DFT results

r²SCAN run on TaNO [C2/m] finished: shortest Ta nearest-neighbor distance = 1.913 Å
DFT-LDA run on wurtzite CdTe finished: wavenumber of the lowest-lying optical phonon at the Brillouin zone centre (negative if imaginary) = 27.29 cm⁻¹
optB88-vdW run on Cu₃Si [Pm-3m], on the lattice of Cu3Ge finished: wavenumber of the lowest-lying optical phonon at the Brillouin zone centre (negative if imaginary) = 100.2 cm⁻¹
r²SCAN run on TaRh₂Al₃ [P4mm] finished: electrical resistivity at 300 K = 46.6 μΩ cm
r²SCAN run on AlN [R3m], at 2.5 GPa (remark: without LO-TO splitting) finished: ω_max(Γ) = 886 cm⁻¹; vs lab value: AlN (F-43m): highest zone-centre phonon = 646 cm⁻¹ (film, infrared spectroscopic ellipsometry)
GGA-PBEsol run on NaC₂S₂ [C2/m] finished: density = 1.704 g/cm³, average nearest-neighbor distance ⟨d_NN⟩ = 1.832 Å, unit-cell parameter a = 13.87 Å, unit-cell edge length b = 7.740 Å, c = 4.211 Å, β (conventional cell) = 106.6 degrees
DFT-LDA run on Lu₂Mn₃NiSn₄ [C222], on the lattice of Lu2Mn3NiGe4 finished: density of states within about 0.2 eV of the Fermi energy = 0.604 states/eV per atom, spin polarisation near the Fermi level = -6.55 %, maximum atom-resolved spin moment = 1.776 Bohr magnetons
TPSSh run on In₄GaSb₅ [Imm2], -1.2% biaxial strain in the (001) plane finished: calculated bandgap = 0.18 eV; vs lab value: unstrained Ga0.2In0.8Sb (alloy, F-43m): band gap = 0.23 eV (polycrystal, 300 K, electrical and optical)
GGA-PBEsol run on Sn₃SeTe₂ [P-3m1], on the lattice of Ge3SeTe2 (remark: without LO-TO splitting) finished: ω_max(Γ) = 180 cm⁻¹
HSE run on ScHfZr₃ [Cm], +2.4% biaxial strain in the (001) plane finished: volume = 24.1 Å³/atom
r²SCAN run on FrPbF3 [R3c] finished: hole eff. mass (directional harmonic avg.) = 0.558 m_0
r²SCAN run on YNaSTe [Cmmm] finished: hole eff. mass (directional harmonic avg.) = 0.342 m_0, maximum zone-centre vibrational frequency of the computational cell = 291.4 cm⁻¹
r²SCAN run on ZrTiNb₂Si₂ [P4mm] (remark: without LO-TO splitting) finished: ω_max(Γ) = 387 cm⁻¹
PET-OMAD-S+D3(BJ) (machine-learned potential) run on H₄SnP₂F₂ [C2/m], -2% biaxial strain in the (001) plane finished: wavenumber of the lowest-lying optical phonon at the Brillouin zone centre (negative if imaginary) = 46.48 cm⁻¹
r²SCAN run on La₃In₂ [Immm], -3.6% biaxial strain in the (010) plane finished: wavenumber of the lowest-lying optical phonon at the Brillouin zone centre (negative if imaginary) = -41.36 cm⁻¹
GGA-PBEsol run on CdSi [Cmcm] (remark: doubtful: the cell's symmetry or starting geometry may have kept it from a lower structure) finished: density of states within about 0.4 eV of the Fermi energy = 0.345 states/eV per atom, maximum zone-centre vibrational frequency of the computational cell = 446.4 cm⁻¹
HISS run on CaCe₂ZrO₆ [R-3] finished: volume = 14.8 Å³/atom
GGA-PBEsol run on HfPtAgCu [I-4m2], on the lattice of HfPtPdCu finished: average nearest-neighbor distance ⟨d_NN⟩ = 2.763 Å, mean bond length between the Ag site and its 12 nearest neighbours = 2.774 Å
TASK run on ZnIn₄As₄S [R3m] finished: calculated bandgap = 0.77 eV
r2SCANh run on Fr₃Cs₃H₂Br₄ [C2/m] finished: calculated bandgap = 3.74 eV
AM05 run on VGe₂W₃ [P4/mmm] finished: density of states within about 0.2 eV of the Fermi energy = 0.630 states/eV per atom
SCAN+rVV10 run on Ba₂SrRuSe₆ [R-3] finished: net magnetization = 0.28 μ_B/atom
PET-OMat-S (machine-learned potential) run on Ca₂IrAgC [P4/mmm] (remark: without LO-TO splitting) finished: ω_max(Γ) = 785 cm⁻¹
BEEF-vdW run on SbF₃ [Ama2] (remark: without LO-TO splitting) finished: ω_max(Γ) = 546 cm⁻¹
r2SCAN+D3(BJ) run on GaTe [R-3m], -1.5% uniaxial strain along [11-20] finished: c = 25.37 Å, density = 5.427 g/cm³, average nearest-neighbor distance ⟨d_NN⟩ = 2.535 Å, shortest Te–neighbor distance in the first coordination shell = 2.656 Å, longest center-to-vertex distance in the Te coordination polyhedron = 2.668 Å, average strain perpendicular to the loading direction = 0.315 %; vs lab value: unstrained GaTe (monoclinic, C2/m): density = 5.44 g/cm³
PBEsol+DMFT run on Ta₃ZrVN₅ [P3m1] finished: max. long-lived d moment (PM state) = 0.049 Bohr magnetons, maximum short-time (τ = 0) d-shell moment = 1.691 Bohr magnetons, quasi-particle mass in units of the bare band mass = 1.027
CAM-B3LYP run on BaAs2Bi [C2/m] finished: calculated bandgap = 3.01 eV
GGA-PBEsol run on NbWC [P4/nmm] finished: c33 = 547.9 GPa, c44 = 133.9 GPa, Drude plasma energy ħω_p averaged over directions = 6.376 eV, ab-plane unscreened plasma frequency = 6.340 eV, Drude plasma energy ħω_p along the c axis = 6.448 eV, directionally averaged resistivity–mean free path product = 8.332 10⁻¹⁶ Ω m²
PET-OMat-S (machine-learned potential) run on IrCuGaAl [Cmme] finished: bulk modulus B_0 = 169 GPa
r²SCAN run on Sc₂AlN₃ [P-3m1], +2.4% biaxial strain in the (0001) plane finished: wavenumber of the lowest-lying optical phonon at the Brillouin zone centre (negative if imaginary) = 177.8 cm⁻¹, direction-averaged lattice contribution to the thermal conductivity at 300 K = 12.51 W/m-K, κ_ph ∥ c at 300 K = 14.02 W/m-K, directionally averaged lattice thermal conductivity at 300 K without isotope scattering = 12.51 W/m-K
HISS run on SrCu2SiS4 [I-42m], +3.6% biaxial strain in the (001) plane finished: calculated bandgap = 2.75 eV; vs lab value: unstrained SrCu2SiS4 (trigonal): band gap = 3.04 eV
r2SCAN+D3(BJ) run on HfTi2S6 [P-31m], -1% biaxial strain in the (0001) plane finished: volume = 19.9 Å³/atom